r²SCAN predicts that PbB$_{2}$SnO$_{6}$ [No. 148] has an ε$_{s}$ of 14.4.

MS-B86bl gives Rb$_{2}$InBiIBr$_{5}$ [No. 1] a harmonic mean of the directional hole effective masses of 0.180 m0.

rVV10 predicts that InBr2Cl [P1] has a formation energy per atom of -1.16 eV atom⁻¹.

HSE06+BSE predicts that Al$_{2}$Si$_{2}$O$_{7}$ [No. 12] has a refractive index n at 589 nm with electron-hole interaction of 1.783. Experiment gives Al2Si2O7 (high-pressure phase) a refractive index of 1.757 (at 589 nm, mean index, synthesised above about 100 kbar, possible OH content).

PBE0 predicts that ScAlN2 [P3m1] (at 7.5 GPa) has a theoretical lowest direct band-gap energy E$_{dir}$ of 5.284 eV.

HSE06 predicts that defect chalcopyrite MnGa$_{2}$Se$_{4}$ ((001)-plane biaxial strain: -3.6%) has a maximum spin magnetic moment on a single atom of 4.518 μ_B, a strain energy of 9.859 meV/atom and a half-trace of the in-plane stress tensor (compression negative) of -1.807 GPa. As measured, unstrained MnGa2Se4 (I-4) has an ordered moment of 4.8 μB (for Mn, neutron powder diffraction at 4.2 and 3 K).

HSE06 predicts that AgCuIn$_{2}$S$_{4}$ [No. 121] has a theoretical VBM–CBM gap of 1.14 eV.

GGA-PBEsol predicts that AgCoB [No. 129] has an ab-plane ρ × λ of 11.85 10⁻¹⁶ Ω m², an out-of-plane (c-axis) ρλ product of 12.23 10⁻¹⁶ Ω m², a Poisson's ratio (Voigt–Reuss–Hill average) of 0.361, a longitudinal acoustic velocity (polycrystalline average) of 5.322 km s⁻¹, an isotropic aggregate V$_{S}$ of 2.484 km s⁻¹ and a Debye temperature from elastic wave velocities of 373.6 K.